Calculated properties

| compound | space group | case | method | remark | result | measured |
|---|---|---|---|---|---|---|
| tetragonal TiRhCoAl | P4mm | - | MACE-MPA-0 (machine-learned potential) | without LO-TO splitting | highest zone-center phonon 352 cm⁻¹ | - |
| monoclinic Ga6P2As3Sb | Cm | - | GFN1-xTB (tight binding) | - | volume 24 Å³ per atom | - |
| tetragonal LuMn4Al8 | I4/mmm | P = 8 GPa | optB86b-vdW | - | density of states within about 0.4 eV of the Fermi level 0.604 states/eV per atom | - |
| RbGaCuAs2 | P-4m2 | - | PET-MAD-S 1.6 (machine-learned potential) | - | volume 26 Å³ per atom | - |
| PbBi2Se4 | - | sheet, uniaxial strain ε_yy = +1%, y in-plane and ⊥ shortest lattice vector | PW91 | - | calculated smallest direct gap 1.188 eV | - |
| anatase-type ZrO2 | - | under biaxial strain of +1% in the (001) plane | DFT (PBEsol) | - | strain normal to the (001) plane -1.267 % | - |
| monoclinic K2S2O4ClF | Pm | uniaxially strained by -3% along [100], zero transverse strain | DFT (LDA) | - | energy relative to the unstrained cell 3.655 meV/atom; uniaxial stress, positive in tension -2.425 GPa | - |
| Si5GeN8 | Cc | - | DFT (r2SCAN) | - | electron effective mass 0.48 electron masses | - |
| trigonal Ag2CuSn | P3m1 | - | SevenNet-0 (machine-learned potential) | - | volume 19 Å³ per atom | - |
| orthorhombic V3Zn | Pmm2 | - | DFT (PBEsol) | - | volume 13 Å³ per atom | - |
| trigonal HfSnO4 | P-3m1 | - | r2SCAN+rVV10 | doubtful | hole mass (harmonic mean over directions) 3.106 m_e | - |
| TiTaSi2 | P-6m2 | - | TPSS | - | density of states within about 0.2 eV of the Fermi level 0.423 states/eV per atom; mean Fermi velocity 6.556 10⁵ m/s | - |
| monoclinic HfO2 | P21/c | +2.4% biaxial strain in the (001) plane | DFT (PBEsol) | - | mean in-plane stress, positive in tension 9.881 GPa | - |
| rhombohedral CaNi2V2O8 | R-3 | - | PBE+U | - | volume 12 Å³ per atom | - |
| trigonal La2YAlO6 | P3m1 | - | WC | - | hole mass (harmonic mean over directions) 4.002 m_e | - |
| monoclinic Rb3TaNb2O9 | Cm | at the lattice parameters of K3TaNb2O9 | PBE0@PBE | - | calculated smallest direct gap 4.892 eV | - |
| hexagonal Mg2ZnO3 | P-6m2 | +2.4% uniaxial deformation along [1-100] | DFT (PBE) | - | energy relative to the unstrained cell 1.975 meV/atom; uniaxial stress, positive in tension 2.462 GPa | - |
| stishovite (SiO2) | P42/mnm | - | DFT (LDA) | - | calculated smallest direct gap 5.672 eV | optical gap = 8.75 eV (single crystal, 290 K, optical absorption threshold) |
| hcp Ir | - | under biaxial strain of +2% in the (0001) plane | PET-MAD-S 1.6 (machine-learned potential) | - | lowest optical phonon at the zone centre (negative if imaginary) 107.5 cm⁻¹ | - |
| tetragonal TeSMo2O12 | I4mm | - | DFT (PBEsol) | - | electron effective mass 1.49 electron masses | - |
| orthorhombic PbGe2SiO8 | Cmm2 | - | PET-OMAD-S (machine-learned potential) | - | shear modulus (Hill average) 105.1 GPa; Young's modulus (Hill average) 270.4 GPa | - |
| SiGe | R3m | +1% biaxial strain in the (0001) plane | DFT (PBEsol) | - | energy relative to the unstrained cell 2.506 meV/atom; mean in-plane stress, positive in tension 1.858 GPa | - |
| Sb2S3 | - | sheet, at the lattice parameters of Sb2Se3 | HSE06@PBE | - | calculated band gap 1.5 eV | - |
| orthorhombic Ta3CN2 | Amm2 | under biaxial strain of +1% in the (010) plane | DFT (PBE) | - | energy relative to the unstrained cell 4.289 meV/atom; mean in-plane stress, positive in tension 5.789 GPa | - |
| Y2ScInN4 | C2/m | -1.2% uniaxial strain along [001] | DFT (PBEsol) | - | static dielectric constant 48 | - |
| tetragonal VMnP | P4/nmm | - | DFT (PBE) | - | density of states within about 0.2 eV of the Fermi level 0.771 states/eV per atom; spin polarisation near the Fermi level -28.82 %; largest spin moment on one atom 1.484 μB | - |
| MnSe | Fm-3m | - | DFT (PBEsol) | not the ground state | calculated band gap 0.0 eV | band gap = 2.5 eV (NaCl type) |
| MAX-phase Ti2CGe | - | +3% uniaxial deformation along [0001] | DFT (LDA) | doubtful | density of states within about 0.2 eV of the Fermi level 0.413 states/eV per atom | - |
| VSnSe4 | - | sheet, uniaxial strain of +2% parallel to the shortest primitive vector, no Poisson relaxation | DFT (PBE) | - | work function 5.4 eV | - |
| monoclinic Pt3NiSi4 | Pm | under biaxial strain of -2% in the (010) plane | PET-OMat-S (machine-learned potential) | - | volume 14 Å³ per atom | - |
| trigonal Se | P3121 | - | optB88-vdW | - | volume 27 Å³ per atom | volume = 27.26 Å³/atom (diffraction) |
| trigonal GaAl2As3 | P3m1 | - | DFT (PBEsol) | - | volume 23 Å³ per atom | - |